Calculated properties

r2SCAN gives tetragonal NbVO$_5$ (space group P4/nmm, No. 129) an atomic volume of 13.4 Å³ per atom.

PBEsol gives orthorhombic vanadium monotelluride (VTe) (space group Cmcm, No. 63) ((001)-plane biaxial strain: +2%) an atomic volume of 20.8 Å³ per atom. In the lab, unstrained VTe (P63/mmc) shows a volume of 20.61 Å³/atom (diffraction).

LDA gives tetragonal CsHI$_2$ (space group I4/mcm, No. 140) (-1.5% [100] uniaxial strain) an atomic volume of 37.4 Å³ per atom.

r2SCAN gives cubic TaIrCuIn (space group F$\bar{4}$3m, No. 216) an atomic volume of 15.9 Å³ per atom.

BLYP predicts that Ba2ScFeO6 (space group P4/mmm) (spins parallel) has an atomic volume of 13.9 Å³ per atom.

HSE06 gives orthorhombic iron distannide (FeSn$_2$) (space group Fddd, No. 70) an atomic volume of 20.3 Å³ per atom. Experiment gives FeSn2 (I4/mcm) a volume of 18.97 Å³/atom (diffraction).

PBEsol gives triclinic La$_2$Fe$_2$SiGe$_3$ (space group P$\bar{1}$, No. 2) an atomic volume of 18.5 Å³ per atom.

SevenNet-l3i5 (machine-learned potential) predicts that cubic NiFe (space group Pm$\bar{3}$m, No. 221) has an atomic volume of 11.3 Å³ per atom. Experimentally, NiFe (P4/mmm) has a volume of 11.49 Å³/atom (diffraction).

MACE-MPA-0 (machine-learned potential) predicts that zinc-blende manganese(II) telluride ((111)-plane biaxial strain: -1.5%) has an atomic volume of 32.5 Å³ per atom. Experimentally, unstrained MnTe (P63/mmc) has a volume of 25.08 Å³/atom (diffraction).

PBEsol gives tetragonal Ge$_9$Sn (space group I$\bar{4}$, No. 82) ((001)-plane biaxial strain: +0.8%) an atomic volume of 24.2 Å³ per atom.

r2SCAN predicts that monoclinic SiGe$_5$O$_{12}$ (space group Cm, No. 8) (at 6 gigapascals) has an atomic volume of 12.6 Å³ per atom.

r2SCAN gives tetragonal Y$_4$RuNi$_3$ (space group I4/mmm, No. 139) ((001)-plane biaxial strain: +1.5%) an atomic volume of 19.6 Å³ per atom.

SevenNet-l3i5 (machine-learned potential) predicts that tetragonal Ba$_2$ScC$_4$ (space group I4/mmm, No. 139) has an atomic volume of 20.8 Å³ per atom.

r2SCAN predicts that Li4UO5 (space group I4/m) (+2.25% biaxial strain in the (001) plane) has an atomic volume of 10.3 Å³ per atom.

r2SCAN gives rhombohedral Pb$_7$S$_2$Se$_2$Te$_3$ (space group R$\bar{3}$m, No. 166) an atomic volume of 30.8 Å³ per atom.

SevenNet-l3i5 (machine-learned potential) gives RhCo4Ga5 (space group P4/mmm) (+0.5% uniaxial strain along [001]) an atomic volume of 12.4 Å³ per atom.

r2SCAN-L gives MgTlO6Br (space group P-31c) an atomic volume of 11.7 Å³ per atom.

mBEEF gives orthorhombic SrPd$_2$AsP$_3$ (space group Imm2, No. 44) an atomic volume of 20.0 Å³ per atom.

r2SCAN gives monoclinic Ag$_2$Sn$_2$SiGeSe$_8$ (space group C2, No. 5) ((010)-plane biaxial strain: -2%) an atomic volume of 29.1 Å³ per atom.

PET-OMat-S (machine-learned potential) predicts that Ba2SrRhSe6 (space group Fm-3m) has an atomic volume of 30.4 Å³ per atom.

PBEsol gives cubic Ba$_3$SiO (space group Pm$\bar{3}$m, No. 221) an atomic volume of 30.1 Å³ per atom.

LDA predicts that rhombohedral bismuth(III) telluride (+0.8% [0001] uniaxial strain) has an atomic volume of 33.3 Å³ per atom. In the lab, unstrained Bi2Te3 (R-3m) shows a volume of 33.87 Å³/atom (diffraction).

rVV10 gives C6N6O3 (space group P21/c) an atomic volume of 12.9 Å³ per atom. As measured, C6N6O3 (P21/c) has a volume of 13.90 Å³/atom (293 K, diffraction).

PET-OMat-S (machine-learned potential) predicts that CoNi12Ag3 (space group P4/mmm) has an atomic volume of 12.0 Å³ per atom.

PBEsol gives monoclinic ZrTa$_6$C$_7$ (space group C2/m, No. 12) ((001)-plane biaxial strain: +2%) an atomic volume of 11.5 Å³ per atom.

EAM (force field) predicts that orthorhombic Ti$_3$MoAlCo (space group Amm2, No. 38) has an atomic volume of 16.2 Å³ per atom.

MACE-MPA-0 (machine-learned potential) gives hexagonal Zr$_4$ZnC$_2$Bi (space group P$\bar{6}$m2, No. 187) ((10$\bar{1}$0)-plane biaxial strain: -1%) an atomic volume of 17.7 Å³ per atom.

r2SCAN predicts that rhombohedral MoPdGe$_2$Si$_2$ (space group R$\bar{3}$m, No. 166) has an atomic volume of 16.7 Å³ per atom.

PBEsol predicts that monoclinic Ag$_2$HgSiSe$_3$Te (space group Cm, No. 8) ((010)-plane biaxial strain: +1.5%) has an atomic volume of 26.7 Å³ per atom.

SevenNet-l3i5+D3(BJ) (machine-learned potential) gives tetragonal strontium titanium oxide (space group I4/mcm, No. 140) ((110)-plane biaxial strain: +0.75%) an atomic volume of 12.1 Å³ per atom. In experiments on unstrained SrTiO3 (I4/mcm), the volume is 11.84 Å³/atom (diffraction).

OFR2 gives monoclinic Sc$_2$P$_2$Se$_3$Te$_3$ (space group Pm, No. 6) (at 4 gigapascals) an atomic volume of 22.7 Å³ per atom.

r2SCAN+rVV10 gives monoclinic Zr$_2$OsSi$_2$ (space group C2/m, No. 12) an atomic volume of 16.9 Å³ per atom.